crystal & symmetry & case & measured & functional & remark & result \\
\hline
MgCd$_4$O$_5$ & I$\bar{4}$, #82 & - & - & DFT (PBEsol) & doubtful & κ$_L$,c(300 K) 6.915 W/m·K \\
anatase TiO$_2$ & - & - & TiO2 (I41/amd): thermal conductivity 4.3 W/(m K) (film, 345 nm, along c, 295 K, time-domain thermoreflectance) & DFT (PBEsol) & doubtful & κ$_L$,c(300 K) 6.067 W/m·K \\
Al$_2$CO & R$\bar{3}$m, #166 & - & - & DFT (r2SCAN) & doubtful & κ$_L$,c(300 K) 14.10 W/m·K \\
MgZn$_2$Se$_3$ & P6$_3$mc, #186 & - & MgZn2Se3 (alloy, P63mc): thermal conductivity 2.287 W/(m K) (295 K, photopyroelectric calorimetry) & DFT (r2SCAN) & doubtful & κ$_L$,c(300 K) 9.302 W/m·K \\
Ge$_5$S$_2$Se$_2$Te & R3m, #160 & - & - & DFT (PBEsol) & doubtful & κ$_L$,c(300 K) 0.974 W/m·K \\
Al3B2As5 & R3m & - & - & DFT (r2SCAN) & doubtful: the k-mesh, or the interpolation on it, may be too coarse & κ$_L$,c(300 K) 25.64 W/m·K \\
InAl$_5$As$_6$ & P3m1, #156 & - & - & DFT (PBEsol) & doubtful & κ$_L$,c(300 K) 11.32 W/m·K \\
Pb2SSe & R-3m & - & - & DFT (PBEsol) & doubtful & κ$_L$,c(300 K) 1.899 W/m·K; directionally averaged lattice thermal conductivity at 300 K without isotope scattering 1.766 W/m·K \\
2H-SiC & - & +1.6% uniaxial strain parallel to [1$\bar{1}$00] & unstrained SiC (4H, P63mc): thermal conductivity 345 W/(m K) (single crystal, along c, 300 K, semi-insulating) & DFT (PBEsol) & doubtful: two programs disagree under PBEsol & κ$_L$,c(300 K) 398.8 W/m·K \\
InAl$_3$AsP$_3$ & R3m, #160 & - & - & DFT (r2SCAN) & doubtful & κ$_L$,c(300 K) 16.95 W/m·K \\
Cu$_2$HgSiSe$_4$ & I$\bar{4}$2m, #121 & - & - & DFT (r2SCAN) & doubtful & κ$_L$,c(300 K) 1.252 W/m·K \\
NiAs-type BaO & - & - & BaO (Fm-3m): thermal conductivity 3 W/(m K) (ceramic, 298 K) & DFT (PBEsol) & doubtful: two programs disagree under PBEsol & κ$_L$,c(300 K) 4.821 W/m·K \\